Calculated properties

Q: What does PBE0@PBE give for SnGe2N4 [P21/m] (-1.5% biaxial strain in the (100) plane)?
A: The calculated minimum vertical band gap is 3.319 eV.

Q: What does WC give for SnGeSi14 [P-42m] (+4.5% uniaxial strain along [001]) (remark: doubtful: the gap is so narrow that the bands may be crossed or inverted)?
A: The calculated minimum vertical band gap is 0.086 eV.

Q: What does GGA-PBE give for TaNb2SbO10 [P4mm]?
A: The calculated minimum vertical band gap is 0.966 eV.

Q: What does GGA-PBE give for MgLaLuO4 [I4mm] (at 3 GPa)?
A: The calculated minimum vertical band gap is 2.999 eV.

Q: What does HSE03 give for TiO2 [P42/nmc]?
A: The calculated minimum vertical band gap is 3.790 eV.
As measured, TiO2 (anatase, I41/amd) has a smallest direct gap of 3.5 eV.

Q: What does GW (G0W0 from PBE) give for hexagonal ZnS (started as wurtzite)?
A: The calculated minimum vertical band gap is 3.221 eV.
As measured, ZnS (P63mc) has a band gap of 3.91 eV (2H, 2 K, gap at Gamma).

Q: What does HSE06 hybrid DFT give for Na3SbS4 [I-43m]?
A: The calculated minimum vertical band gap is 3.166 eV.

Q: What does GW (G0W0 from PBE) give for Ga4TeSe2S [P3m1] (-4.5% biaxial strain in the (0001) plane)?
A: The calculated minimum vertical band gap is 1.384 eV.

Task: estimate the PBE+D3(BJ) result for 2H-WSe2 [P6_3/mmc] (at 1.5 GPa).
Answer: calculated minimum vertical band gap 1.597 eV
As measured, WSe2 (P63/mmc) at ambient pressure has a smallest direct gap of 1.62 eV (300 K, piezoreflectance).

Q: What does PBE0 give for TiSi2O6 [C2]?
A: The calculated minimum vertical band gap is 6.855 eV.

Q: What does LAK give for KPb2AsF2 [P-6m2] (at 2 GPa)?
A: The calculated minimum vertical band gap is 1.572 eV.

Task: estimate the HSE03 result for BN [P-6m2].
Answer: calculated minimum vertical band gap 5.572 eV
In the lab, BN (hexagonal (layered), P63/mmc) shows a smallest direct gap of 6.42 eV (film, 300 K, photocurrent excitation spectroscopy).

Q: What does HSE06@PBE give for cubic SrF2 (+1% biaxial strain in the (110) plane)?
A: The calculated minimum vertical band gap is 9.099 eV.

Q: What does WC give for GaBP2 [R3m]?
A: The calculated minimum vertical band gap is 1.130 eV.

Q: What does GGA-PBEsol give for ScAlN2 [P4/mmm] (-0.8% biaxial strain in the (100) plane)?
A: The calculated minimum vertical band gap is 0.529 eV.

Task: estimate the revTPSS result for γ-P3N5 (at 4 GPa).
Answer: calculated minimum vertical band gap 3.332 eV

Q: What does PW91 give for GaAlN2 [P3m1] (+1% biaxial strain in the (0001) plane)?
A: The calculated minimum vertical band gap is 2.836 eV.

Q: What does rVV10 give for MoSeTe [P-3m1]?
A: The calculated minimum vertical band gap is 1.128 eV.

Task: estimate the r2SCAN meta-GGA result for rock salt LiBr [Fm-3m].
Answer: calculated minimum vertical band gap 5.995 eV
Experimentally, it has a band gap of 7.6 eV.

Task: estimate the HSEsol result for K2NiF4-type Sr2TiO4.
Answer: calculated minimum vertical band gap 3.631 eV

Task: estimate the HSE06@PBE result for wurtzite LiCl (-0.8% biaxial strain in the (0001) plane).
Answer: calculated minimum vertical band gap 7.368 eV
Experimentally, unstrained LiCl (Fm-3m) has a band gap of 9.4 eV.

Task: estimate the GGA-PBEsol result for zinc blende GaN [F-43m] (+0.8% biaxial strain in the (001) plane).
Answer: calculated minimum vertical band gap 1.631 eV
Experiment gives unstrained GaN (zincblende, F-43m) a band gap of 3.23 eV (298 K).

Task: estimate the GW (G0W0 from PBE) result for HfSiO4 [F-43m] (-1.2% uniaxial strain along [111]).
Answer: calculated minimum vertical band gap 7.102 eV

Task: estimate the GW (G0W0 from PBEsol) result for B3 AlP (+0.75% biaxial strain in the (001) plane).
Answer: calculated minimum vertical band gap 3.847 eV
Experiment gives unstrained AlP (F-43m) a smallest direct gap of 3.62 eV (experimental value from Madelung's handbook).